Calculated properties

Compound	Space group	System	experiment	Theory	Remark	Result
La-Ag-Al compound La₆Ag₅Al	-	thin (010)-oriented layer, thickness ≈ 8 Å, indexed as {110} in the underlying cubic cell	-	LDA	-	DOS near E_F (about ±0.2 eV) 1.063 states/eV per atom
RaHfS₃ (radium hafnium sulfide)	No. 6	Hfᵢ (q = 0) center, cell size N_atoms = 30	-	HSE06	doubtful: the moment doesn't fit the electron count, so bands are partly filled on this k-mesh	theoretical max. energy gap near E_F 0.375 eV; theoretical occupied-unoccupied gap 0.000 eV; total spin moment m_s of the cell 1 μ_B; largest atomic spin magnetic moment 0.439 μ_B
BeZn3S4	P-43m	Cd substituting for Zn, 1 in 12	-	r2SCAN+rVV10	-	substitution energy E_sub 0.6 eV
CuI3	P-1	neutral O interstitial, 32-atom cell, Cu-rich	-	SCAN+rVV10	doubtful: it includes the strain energy of another functional's geometry	formation enthalpy -0.1 eV
Pd-Au-Al compound PdAu₄Al	No. 38	(010) facet, 6.0 Å slab	-	LDA	doubtful	DOS near E_F (about ±0.2 eV) 0.277 states/eV per atom
Ruddlesden-Popper Cd₂Rb₃Cl₇	-	-	-	HSE06	-	ΔH_f -1.7 eV per atom
Sc₄ZnS₂ (scandium zinc sulfide)	No. 11	Cl_S center, substituted fraction x = 1/8	-	LDA	doubtful: it includes the strain energy of another functional's geometry	substitution energy E_sub 1.1 eV
ZnCN₂	No. 166	Fᵢ (q = 0) center, cell size N_atoms = 32	undoped ZnCN2 (I-42d): band gap = 4.32 eV (indirect gap)	PBEsol	doubtful	theoretical max. energy gap near E_F 1.456 eV; theoretical occupied-unoccupied gap 0.000 eV
Zn₄MgSe₄Te	No. 8	-	-	r2SCAN	-	theoretical direct band gap 1.778 eV
UFe₂Si₂ (uranium iron silicide)	No. 139	(100) facet, 7.8 Å slab	-	PBEsol	doubtful	surface energy γ 2.6 J/m²
Y₅Ge₄ (yttrium germanide)	No. 12	-	-	N12	doubtful: it includes the strain energy of another functional's geometry	ΔH_f -0.9 eV per atom
ScCoP (scandium cobalt phosphide)	No. 62	(010) facet, 5.6 Å slab	-	r2SCAN	-	work function 3.8 eV
Ir-Rh-Ni-Al compound IrRhNiAl₃	No. 156	Si_Al center (next to 3 Ir, 2 Ni and 3 Rh), substituted fraction x = 1/18	-	HSE06	-	substitution energy E_sub 0.9 eV
Cu-Al compound CuAl₁₁	No. 12	(100) facet, 14.5 Å slab	-	PBEsol	-	work function 4.1 eV
IrRu₃O₈ (iridium ruthenium oxide)	No. 71	-	-	vdW-DF3-opt2	-	DOS near E_F (about ±0.4 eV) 0.556 states/eV per atom; formation energy referenced to the P42/mnm phases of RuO₂ and IrO₂ -10.33 meV per atom
CaAcOsO₆ (calcium actinium osmium oxide)	No. 149	S_O center, substituted fraction x = 1/18	-	PBEsol	-	DOS near E_F (about ±0.4 eV) 0.484 states/eV per atom; spin polarization around the Fermi energy 29.46 %; total spin moment m_s of the cell 2.852 μ_B; largest atomic spin magnetic moment 0.728 μ_B
Ga2O3	Ia-3	-	Ga2O3 (Ia-3): a = 9.255 Å (film, X-ray diffraction)	r2SCAN	-	lattice constant a 9.286 Å
LiTiTe₂ (lithium titanium telluride)	No. 164	(112̄0) facet, 9.7 Å slab	-	r2SCAN	-	DOS near E_F (about ±0.2 eV) 0.279 states/eV per atom; spin polarization around the Fermi energy 89.14 %; largest atomic spin magnetic moment 1.124 μ_B
SnGe₄SSe₄	No. 8	Seᵢ (q = 0) center, cell size N_atoms = 30	-	PBEsol	-	maximum atomic displacement in the host lattice 1.294 Å
Np₂Na₆O₇N	No. 1	dopants on mutually distant sites	-	MS-B86bl	-	total spin moment m_s of the cell 6 μ_B; largest atomic spin magnetic moment 1.966 μ_B
KNaC₂ (potassium sodium carbide)	No. 62	(010) facet, 13.6 Å slab	-	HSE06	-	surface energy γ 0.4 J/m²
PtCu6	R-3m	neutral Pt vacancy, 28-atom cell	-	HSE06	-	DOS near E_F (about ±0.4 eV) 0.226 states/eV per atom
Ti2VMo5	I4/mmm	neutral Ti-on-Mo antisite (next to 8 Mo), 32-atom cell	-	r2SCAN	-	DOS near E_F (about ±0.4 eV) 1.104 states/eV per atom
Ni-Sn-Bi compound NiSnBi	No. 166	(112̄0) facet, 8.5 Å slab	-	PBEsol	-	surface energy γ 0.8 J/m²